Simulation summary

With HISS, we obtain for orthorhombic VCr3B2 [Fmm2] a cell volume per atom of 9.2 A^3/atom.
With r2SCAN, we obtain for tetragonal LuScCu2O2S2 [P4mm] (remark: doubtful) an average electron effective mass of 0.38 m₀.
Calculations on rhombohedral MgSiN2 (magnesium silicon nitride) [R3m] with r2SCAN yield a ΔH_f of -0.99 eV atom⁻¹.
Calculations on orthorhombic Ca2FeO3 [Immm] with r2SCAN (remark: not the ground state) yield a ΔH_f of -2.51 eV atom⁻¹.
With r2SCAN, we obtain for IrO2 [P42/mnm] (+2% uniaxial strain along [100], other dimensions held) a lowest zone-center optical phonon frequency (negative if imaginary) of 177.8 cm^-1.
Calculations on tetragonal LaTi2Zn [P4/mmm] with MS-PBEl yield a cell volume per atom of 20.1 A^3/atom.
Calculations on L12 Ni3Ge (ε_biax = -1.5% in the (111) plane) with LDA (remark: doubtful: the average over energy may be far from the value at the Fermi level itself, and can even change the other way) yield a density of states within about 0.2 eV of the Fermi energy of 0.546 states/eV per atom.
With HSE06, we obtain for tetragonal Cs2TlTaSe4 [I-42m] a cell volume per atom of 38.6 A^3/atom.
Calculations on Nb4Co3Ir [I4/mmm] with r²SCAN+SOC yield a density of states within about 0.2 eV of the Fermi energy of 0.952 states/eV per atom.
With PET-OMat-S (machine-learned potential), we obtain for monoclinic Na2Ag2ThS4 [C2/m] a bulk modulus of 30 GPa.
Calculations on orthorhombic Ge2C3 [Imma] with r2SCAN yield a calculated density of 5.055 g/cm^3, an average nearest-neighbor distance ⟨d_NN⟩ of 1.778 angstrom, a length of lattice vector a of 2.781 angstrom, a cell length b of 2.957 angstrom, a lattice parameter c of 28.96 angstrom and an average C-site bond length (4 nearest neighbors) of 1.806 angstrom.
Calculations on tetragonal HfTiAl2 [P4/mmm] with optB88-vdW yield an elastic stiffness coefficient c13 of 78.40 GPa, an elastic stiffness coefficient c33 of 168.6 GPa, an elastic stiffness coefficient c44 of 97.83 GPa, a Hill-averaged Poisson ratio of 0.258, a longitudinal acoustic velocity (polycrystalline average) of 5.400 km/s and a transverse sound velocity v_t of the polycrystalline aggregate of 3.085 km/s.
With TPSS, we obtain for LaBiTiAlO6 [R3] a density of states within about 0.2 eV of the Fermi energy of 0.129 states/eV per atom, a spin polarization around the Fermi energy of 89.99 % and a maximum spin magnetic moment on a single atom of 0.721 μB.
With HSE06, we obtain for hexagonal PuCl3 (plutonium trichloride) [P63/m] (ε_biax = +4.5% in the (0001) plane) (remark: doubtful) a computed bandgap of 0.00 eV.
With PBEsol, we obtain for LaZnAs [P63/mmc] (remark: without LO-TO splitting) a highest-frequency Γ mode without LO–TO splitting of 246 cm^-1.
With r2SCAN, we obtain for monoclinic Na3LiCu4S4 [C2/m] a reciprocal of the direction-averaged inverse hole effective mass of 0.310 m₀, a maximum zone-centre phonon frequency ω_max of the modelled cell of 346.5 cm^-1 and an energy relative to the composition-weighted average of NaCuS and LiCuS in their P63/mmc forms of 7.296 meV atom⁻¹.
Calculations on KTaO3 [Pm-3m] (+5.4% shear strain between [001] and [110]) with DD-RSH-CAM yield a computed smallest direct gap of 5.086 eV. As measured, unstrained KTaO3 (Pm-3m) has a smallest direct gap of 4.15 eV (295 K, spectroscopic ellipsometry).
With HSE06, we obtain for tetragonal Zr2Pd2Ag2InAl [P-4m2] a computed bandgap of 0.00 eV.
Calculations on orthorhombic MoNbAl6 [Cmmm] with PBEsol yield a density of states within about 0.2 eV of the Fermi energy of 0.399 states/eV per atom.
With r2SCAN, we obtain for CaLaPdZn2 [Imm2] (-1.2% biaxial strain in the (100) plane) a length of lattice vector a of 4.783 angstrom, a cell length b of 4.952 angstrom, a lattice parameter c of 9.329 angstrom, a calculated density of 6.255 g/cm^3, an average nearest-neighbor distance ⟨d_NN⟩ of 2.740 angstrom and a shortest La–X distance (X in the first shell) of 3.005 angstrom.
With LDA, we obtain for Al6P2As3Sb [Pmm2] (remark: doubtful: it includes the strain energy of another functional's geometry) a ΔH_f of -0.47 eV atom⁻¹.
With WC, we obtain for AlB2-type TaB2 [P6/mmm] a density of states within about 0.4 eV of the Fermi energy of 0.339 states/eV per atom.
With LDA, we obtain for tetragonal ZrPt2Ag [P4/mmm] a density of states within about 0.2 eV of the Fermi energy of 0.295 states/eV per atom and an average electron speed at the Fermi level of 6.585 10⁵ m/s.
Calculations on rhombohedral Cs4BeSb2 [R-3m] with PET-OMat-S+D3(BJ) (machine-learned potential) yield a lowest zone-center optical phonon frequency (negative if imaginary) of 25.88 cm^-1, an average κ_L at 300 K of 0.417 W/mK, a 300 K lattice thermal conductivity (LTC) transverse to the c axis of 0.426 W/mK, a κ_L along the c axis at 300 K of 0.401 W/mK and a lattice thermal conductivity (κ_xx + κ_yy + κ_zz)/3 at 300 K with one isotope per element of 0.417 W/mK.
Calculations on hexagonal BaZnCu [P-6m2] (with the lattice vectors of BaAuCu) with HSE06 yield a density of states within about 0.2 eV of the Fermi energy of 0.560 states/eV per atom and an average electron speed at the Fermi level of 6.164 10⁵ m/s.
Calculations on cubic indium nitride (under uniaxial strain of +1% in the [110] direction) with SOGGA11 yield a cell volume per atom of 15.8 A^3/atom. In experiments on unstrained InN (P63mc), the volume is 15.39 Å³/atom (diffraction).
With TM, we obtain for Na2InGaTe4 [I-42m] a computed smallest direct gap of 0.856 eV.
With PBEsol, we obtain for orthorhombic HfZrO4 (HZO) [Pmn21] a cell volume per atom of 9.9 A^3/atom.
Calculations on cubic Ba2ZrGeO6 [Fm-3m] with PBEsol (remark: doubtful: two programs disagree under PBEsol) yield a lowest zone-center optical phonon frequency (negative if imaginary) of 128.4 cm^-1.
Calculations on orthorhombic PdSnSb2 [Cmmm] with PBEsol yield a calculated density of 8.077 g/cm^3, an average nearest-neighbor distance ⟨d_NN⟩ of 2.705 angstrom, a length of lattice vector a of 5.659 angstrom, a cell length b of 8.251 angstrom, a lattice parameter c of 4.127 angstrom and an average Pd-site bond length (6 nearest neighbors) of 2.719 angstrom.
Calculations on cubic NbPtCuAl [F-43m] with r2SCAN yield a bulk modulus of 193 GPa.
With HSE06, we obtain for MnCr2S4 [P-1] (remark: doubtful) a computed bandgap of 2.10 eV.